DFT results

[r2SCAN] ordered YGa0.5Al0.5N2 [C2/m], +1% uniaxial strain along [010] (remark: doubtful): electron effective mass = 0.39 electron masses
[HSE06] Mo2W5Nb [P4_2/mmc]: calculated band gap = 0.0 eV
[r2SCAN] VFe4AlSi2 [R3m], -2.4% uniaxial strain along [0001]: mean transverse strain = 0.614 %
[PBEsol] Sc4IrAu2Zn [R-3m]: density of states within about 0.2 eV of the Fermi level = 0.721 states/eV per atom
[HSE06] Al2Ga2Sc3N7 [R3m], +1.2% uniaxial strain along [11-20]: mean transverse strain = -0.253 %
[PET-MAD-S 1.6+D3(BJ) (machine-learned potential)] AsFCl2 [Cm], at 4 GPa (remark: doubtful: it relaxed to a cell whose proportions differ from the given one's by over 8%): volume = 21 Å³ per atom
[HSE06] MnCrW2 [Fm-3m] (remark: doubtful: a missing or small moment may come from starting with too little spin, or none): bulk modulus = 313 GPa
[MACE-MPA-0 (machine-learned potential)] Zr5C4 [R-3m]: volume = 15 Å³ per atom
[PET-OMat-S (machine-learned potential)] Nb8CuNi3Ga12 [R-3m]: formation energy = -0.4 eV per atom
[r2SCAN+D3(BJ)] C4H5BrClN3 [P-1], at 0.5 GPa: longest distance from Br to its first shell of neighbours = 1.880 Å, change in volume = -3.434 %
[r2SCAN] Sn3AgAu4Sr2 [P-4m2], -1% biaxial strain in the (001) plane: volume = 24 Å³ per atom
[EAM (force field)] TaCo2Al5 [I4/mmm], at 6 GPa (remark: doubtful: it relaxed to a cell whose proportions differ from the given one's by over 8%): elastic constant C44 = 67.92 GPa, Poisson's ratio (Hill average) = 0.380, longitudinal speed of sound in a polycrystal = 5.690 km/s, transverse speed of sound in a polycrystal = 2.500 km/s, elastic Debye temperature = 345.0 K
[M11-L] ordered Hf0.25Zr0.75P [P-6m2]: density of states within about 0.4 eV of the Fermi level = 0.359 states/eV per atom
[HSE06+D3] GaBN2 [P-6m2], at 1 GPa: calculated band gap = 2.6 eV
[r2SCAN] orthorhombic iron tetraboride, -3% biaxial strain in the (001) plane: volume = 7 Å³ per atom; vs lab value: unstrained FeB4 (Pnnm): volume 7.28 Å³/atom (diffraction)
[r2SCAN] MgLaIrGe2 [F222], I-4m2 order: density of states within about 0.4 eV of the Fermi level = 0.465 states/eV per atom
[PET-MAD-S 1.6 (machine-learned potential)] In3Sc4N7 [I4/mmm], +1% biaxial strain in the (001) plane: volume = 12 Å³ per atom
[r2SCAN+rVV10] Ni9FeMn2 [P-3m1]: volume = 11 Å³ per atom
[r2SCAN] Y8Te3 [C2/m], +2% biaxial strain in the (100) plane: density of states within about 0.4 eV of the Fermi level = 0.969 states/eV per atom, energy relative to the unstrained cell = 7.762 meV/atom, mean in-plane stress, positive in tension = 1.948 GPa
[LDA] rock-salt germanium(II) sulfide [Fm-3m]: formation energy = -0.4 eV per atom; vs lab value: GeS (Pnma): formation enthalpy -69 kJ/mol (298 K)
[HSEsol] Ga2In [I4/mmm]: volume = 20 Å³ per atom
[mBEEF] ZnCuAgY3Al3 [P-6], on the lattice of Mg3Y3AgCuZn: density of states within about 0.2 eV of the Fermi level = 0.481 states/eV per atom
[r2SCAN] Ni2TaCd [P4/mmm]: density = 11.47 g/cm³, mean distance to the nearest neighbour = 2.622 Å, lattice constant a = 3.104 Å, lattice constant c = 6.172 Å, mean distance from the Cd site to its 14 nearest neighbours = 2.944 Å
[r2SCAN+rVV10] Nb2ZnSe6 [C2/m]: volume = 23 Å³ per atom